Cd5ZnSeS3Te2 (Cm), -1% isotropic strain within the (010) plane by r2SCAN+D4 => calculated E_g 1.0 eV
BaNbNO2 (P4mm) by SCAN => calculated E_g 2.0 eV [measured: BaNbNO2 (Pm-3m): band gap 2.0 eV (powder, diffuse reflectance)]
Ca2ZnGa3Al4 (P-4m2) by DFT (r2SCAN) => calculated E_g 0.0 eV
AlB2-type scandium diboride by GW (G0W0@PBE) => calculated E_g 0.0 eV [measured: band gap 0 eV (a metal, no gap)]
Mn2CSb (P63/mmc) by PBEsol+DMFT => calculated E_g 0.0 eV
Mg2Sb3As (C2) by hybrid DFT (HSE06) => calculated E_g 1.3 eV
SrCe3Hg4 (Im-3m) by hybrid DFT (HSE06) => calculated E_g 0.0 eV
palmierite-type Ba3P2O8 by DFT (PBEsol) => calculated E_g 5.3 eV
Ba4GeP (P4/mmm), [110], [001] shear strain component = +5.4% by hybrid DFT (HSE06) => calculated E_g 0.0 eV
magnesium hexafluorozirconate (R-3) by revPBE0+SOC => calculated E_g 9.9 eV
Al3BN4 (P-43m), at 4.5 GPa by DFT (r2SCAN) => calculated E_g 4.0 eV
Nb2Pd (Fmmm) by rev-vdW-DF2 => calculated E_g 0.0 eV
titanium orthosilicate (I41md) by hybrid DFT (HSE06) => calculated E_g 3.4 eV
Ag2SI4 (I4/m) by r2SCANh => calculated E_g 2.2 eV
AgPb2Br5 (C2/c), at 1.5 GPa by optB86b-vdW => calculated E_g 1.9 eV
KTO (Cmmm) by GLLB-SC => calculated E_g 4.5 eV [measured: KTaO3 (Pm-3m): band gap 3.4 eV]